When Sb4Bi3I3 (C2/m) is calculated with DFT-PBEsol, the volume is 35.8 Å³/atom.
We ran DFT-PBEsol on HgCd3S2Se2 (P3m1) ((0001) biaxial strain, ε = +3%) and found that its volume is 27.5 Å³/atom.
Experiment gives NiSi2 (Fm-3m) a volume of 13.17 Å³/atom (diffraction). When fluorite-type NiSi2 is calculated with MACE-MPA-0 (machine-learned potential), the volume is 13.5 Å³/atom.
When LaNi2Sn2 (I4/mmm) (at 4 GPa) is calculated with DFT (LDA), the volume is 19.1 Å³/atom.
We ran DFT-PBE on MnFe2Co2 (Fmmm) and found that its volume is 11.2 Å³/atom.
We ran DFT-PBE on AgNiCu2Al4 (Pmmm) (+4.5% biaxial strain in the (001) plane) and found that its volume is 14.0 Å³/atom.
We ran DFT (LDA) on Zn5S2Se2Te (Imm2) and found that its volume is 21.9 Å³/atom.
In the lab, unstrained ZnS (4-layer polytype, P63mc) shows a volume of 19.81 Å³/atom (diffraction). When 4H-ZnS ((10-10) biaxial strain, ε = +0.8%) is calculated with DFT (LDA), the volume is 19.1 Å³/atom.